## ordered HgS0.75Se0.25 in P-4m2
DFT (r2SCAN) results
remark: without LO-TO splitting
ω_max(Γ): 260 cm⁻¹

## zirconium germanate in P2_1/c
rigid-ion Morse (force field) results
remark: without LO-TO splitting
ω_max(Γ): 961 cm⁻¹
expt.: ZrGeO4 (I41/a): highest zone-centre phonon 802 cm⁻¹ (powder, Raman spectroscopy)

## antifluorite magnesium plumbide
DFT (r2SCAN) results
remark: without LO-TO splitting
ω_max(Γ): 216 cm⁻¹

## Hf4ZrVN4 in Cm
MACE-MPA-0 (machine-learned potential) results
remark: without LO-TO splitting
ω_max(Γ): 582 cm⁻¹